| compound | space group | system | method | remark | result | expt. |
|---|---|---|---|---|---|---|
| α-Sn | Fd-3m, cubic | pressurized to 1.5 GPa | DFT-LDA | - | volume 33 Å³/atom | Sn (Fd-3m) at ambient pressure: volume 34.19 Å³/atom (diffraction) |
| Se4 Ti1 W1 | - | atomically thin sheet | DFT (PBEsol) | - | work function 5.6 eV | - |
| Sr2FeNiO6 | P4/mmm | - | rSCAN | - | density of states within about 0.2 eV of the Fermi level 0.358 states/eV per atom; largest spin moment on one atom 3.193 μB | - |
| orthorhombic Co1 Rh1 Ru2 | Pmm2, orthorhombic | +3% equibiaxial strain in (001), other strain components zero | PET-OMat-S (machine-learned potential) | - | energy relative to the unstrained cell 37.92 meV/atom; mean in-plane stress, positive in tension 14.34 GPa | - |
| orthorhombic As2 Bi1 Cl2 Li3 | Fmm2, orthorhombic | pressurized to 3 GPa | revPBE | doubtful | density of states within about 0.2 eV of the Fermi level 0.241 states/eV per atom | - |
| rhombohedral As1 B1 Ga1 P1 | R3m, rhombohedral | - | rev-vdW-DF2 | - | mean electron mass 0.31 m_e | - |
| monoclinic As1 Nb1 Ni2 O7 | Cm, monoclinic | - | r2SCAN meta-GGA | - | net moment 0.0 μB/atom | - |
| hexagonal Ag1 Al2 Pd1 Sn2 | P-6m2, hexagonal | - | PET-OMat-S (machine-learned potential) | - | energy of formation -0.1 eV/atom | - |
| monoclinic O4 Ru1 Ta1 | P2_1/c, monoclinic | - | DFT (PBE) | doubtful | density of states within about 0.4 eV of the Fermi level 0.494 states/eV per atom; spin polarisation near the Fermi level -48.94 % | - |
| tetragonal Pb1 Si9 | I-4, tetragonal | - | r2SCAN meta-GGA | - | theoretical smallest direct gap 1.301 eV | - |
| hexagonal Mo1 S2 Te2 W1 | P-6m2, hexagonal | biaxially strained by -1.6% in the (0001) plane | r²SCAN+rVV10 | - | lowest optical phonon at the zone centre (negative if imaginary) 28.32 cm⁻¹ | - |
| hexagonal Co3 Ge1 Ta2 | P6_3/mmc, hexagonal | - | DFT (PBE) | - | lattice constant a 4.889 Å; lattice constant c 7.638 Å | - |
| CuGaS2 | Pmm2 | - | r2SCAN meta-GGA | - | volume 19 Å³/atom | CuGaS2 (I-42d): volume 18.72 Å³/atom (diffraction) |
| orthorhombic Ag2 O3 | Fdd2, orthorhombic | [001] axis strained uniaxially by -0.5% | DFT (PBE) | doubtful: the result may have an error that comes from the set-up or the analysis | mean electron mass 0.87 m_e | - |
| hexagonal B1 N1 | P-6m2, hexagonal | [11-20] axis strained uniaxially by -3% | rev-vdW-DF2 | - | lowest optical phonon at the zone centre (negative if imaginary) 40.32 cm⁻¹ | - |
| monoclinic As1 In3 P1 Sb1 | Cm, monoclinic | biaxially strained by -1.2% in the (100) plane | SevenNet-l3i5 (machine-learned potential) | - | energy relative to the unstrained cell 2.250 meV/atom; mean in-plane stress, positive in tension -0.985 GPa | - |